Zr3Nb3C4 (P3m1); PET-OMAD-S (machine-learned potential) (remark: without LO-TO splitting); highest phonon wavenumber at q = 0 (without LO–TO splitting) 623 cm-1
CsPbIBr₂ (cesium lead iodide dibromide) (P4/mmm, no. 123); LDA (remark: without LO-TO splitting); highest phonon wavenumber at q = 0 (without LO–TO splitting) 105 cm-1
Ta₃Zr₂ (R3̄m, no. 166); PET-OMat-S (machine-learned potential) (remark: without LO-TO splitting); highest phonon wavenumber at q = 0 (without LO–TO splitting) 156 cm-1
Rb₄HCl₃ (P4/mmm, no. 123), -0.5% biaxial strain in the (100) plane; PBEsol (remark: without LO-TO splitting); highest phonon wavenumber at q = 0 (without LO–TO splitting) 547 cm-1
C15 Co₂Ti (Fd3̄m, no. 227); PET-OMat-S (machine-learned potential) (remark: without LO-TO splitting); highest phonon wavenumber at q = 0 (without LO–TO splitting) 366 cm-1
V₂Ti₃HfN₆ (Pmm2, no. 25); GFN1-xTB (tight binding) (remark: without LO-TO splitting); highest phonon wavenumber at q = 0 (without LO–TO splitting) 599 cm-1
Cu4In3Sn (Pmm2); PET-OMat-S (machine-learned potential) (remark: without LO-TO splitting); highest phonon wavenumber at q = 0 (without LO–TO splitting) 187 cm-1
Ga₅CoY (P4/mmm, no. 123), at 6 GPa; r²SCAN (remark: without LO-TO splitting); highest phonon wavenumber at q = 0 (without LO–TO splitting) 286 cm-1
Al₂Ru (I4/mmm, no. 139), -1% biaxial strain in the (001) plane; PBEsol (remark: without LO-TO splitting); highest phonon wavenumber at q = 0 (without LO–TO splitting) 452 cm-1
rock-salt tin antimonide (Fm3̄m, no. 225), -1% uniaxial strain along [001]; LDA (remark: without LO-TO splitting); highest phonon wavenumber at q = 0 (without LO–TO splitting) 104 cm-1
BN (boron nitride) (Fmm2, no. 42), +0.75% biaxial strain in the (010) plane; GFN1-xTB (tight binding) (remark: without LO-TO splitting); highest phonon wavenumber at q = 0 (without LO–TO splitting) 1211 cm-1; vs experimental value: unstrained BN (hexagonal, P63/mmc): highest zone-centre phonon = 1370 cm⁻¹ (Lorentz oscillator parameters from literature infrared data)
antiperovskite La3InN (Pm-3m), -2% biaxial strain in the (001) plane; PBEsol (remark: without LO-TO splitting); highest phonon wavenumber at q = 0 (without LO–TO splitting) 349 cm-1
D022 vanadium trialuminide (I4/mmm, no. 139), +3.6% biaxial strain in the (001) plane, other dimensions held; PET-MAD-S 1.6 (machine-learned potential) (remark: without LO-TO splitting); highest phonon wavenumber at q = 0 (without LO–TO splitting) 344 cm-1
NiRu (P4/mmm, no. 123), +3% uniaxial strain along [100]; LDA (remark: without LO-TO splitting); highest phonon wavenumber at q = 0 (without LO–TO splitting) 247 cm-1
C (carbon) (R3̄m, no. 166), -2% biaxial strain in the (0001) plane; rev-vdW-DF2 (remark: without LO-TO splitting); highest phonon wavenumber at q = 0 (without LO–TO splitting) 1698 cm-1; vs experimental value: unstrained C (diamond, Fd-3m): highest zone-centre phonon = 1332 cm⁻¹ (single crystal, T2g, Raman)
4H-Ge (P63/mmc), -2.4% biaxial strain in the (0001) plane; GFN1-xTB (tight binding) (remark: without LO-TO splitting); highest phonon wavenumber at q = 0 (without LO–TO splitting) 248 cm-1; vs experimental value: unstrained Ge (diamond type, Fd-3m): highest zone-centre phonon = 301 cm⁻¹ (Raman scattering)
Ba2OI2 (Ibam); MACE-MPA-0 (machine-learned potential) (remark: without LO-TO splitting); highest phonon wavenumber at q = 0 (without LO–TO splitting) 377 cm-1
In4PAs3 (Pmm2); PET-OMat-S (machine-learned potential) (remark: without LO-TO splitting); highest phonon wavenumber at q = 0 (without LO–TO splitting) 288 cm-1
K2S (Fm-3m); vdW-DF-cx (remark: without LO-TO splitting); highest phonon wavenumber at q = 0 (without LO–TO splitting) 168 cm-1
CoPtAl (F-43m); EAM (force field) (remark: without LO-TO splitting); highest phonon wavenumber at q = 0 (without LO–TO splitting) 269 cm-1
Ru₄GeSi₃ (R3, no. 146), +1% biaxial strain in the (0001) plane; PBEsol (remark: without LO-TO splitting); highest phonon wavenumber at q = 0 (without LO–TO splitting) 424 cm-1
Ni₃Zr₃Sb₄ (I4̄3d, no. 220), at 2.5 GPa; PBEsol (remark: without LO-TO splitting); highest phonon wavenumber at q = 0 (without LO–TO splitting) 289 cm-1
MoTi₃CN₃ (Amm2, no. 38); PBEsol (remark: without LO-TO splitting); highest phonon wavenumber at q = 0 (without LO–TO splitting) 734 cm-1
SnPbP₂ (R3m, no. 160); LDA (remark: without LO-TO splitting); highest phonon wavenumber at q = 0 (without LO–TO splitting) 376 cm-1
LiHTe (Pmc21); SevenNet-0 (machine-learned potential) (remark: without LO-TO splitting); highest phonon wavenumber at q = 0 (without LO–TO splitting) 2220 cm-1
wurtzite mercury sulfide; PBE+D3(BJ) (remark: without LO-TO splitting); highest phonon wavenumber at q = 0 (without LO–TO splitting) 282 cm-1; vs experimental value: HgS (cinnabar, P3121): highest zone-centre phonon = 347.6 cm⁻¹ (powder, Raman spectroscopy)
CdTe (cadmium telluride), at 2 GPa; PBEsol (remark: without LO-TO splitting); highest phonon wavenumber at q = 0 (without LO–TO splitting) 153 cm-1; vs experimental value: CdTe (F-43m) at ambient pressure: highest zone-centre phonon = 141 cm⁻¹ (Raman scattering)
NiPtCoRu (Pmm2, no. 25); PET-OMat-S (machine-learned potential) (remark: without LO-TO splitting); highest phonon wavenumber at q = 0 (without LO–TO splitting) 235 cm-1
SnPb₃Se₂Te₂ (Pmmm, no. 47); PET-MAD-S 1.6 (machine-learned potential) (remark: without LO-TO splitting); highest phonon wavenumber at q = 0 (without LO–TO splitting) 115 cm-1
YIr5 (P6/mmm); MACE-MPA-0 (machine-learned potential) (remark: without LO-TO splitting); highest phonon wavenumber at q = 0 (without LO–TO splitting) 192 cm-1
Al₂Cu₂SrO₆ (I4/mcm, no. 140); MACE-MPA-0 (machine-learned potential) (remark: without LO-TO splitting); highest phonon wavenumber at q = 0 (without LO–TO splitting) 926 cm-1
BiNaO₂ (R3̄m, no. 166); PBE (remark: without LO-TO splitting); highest phonon wavenumber at q = 0 (without LO–TO splitting) 394 cm-1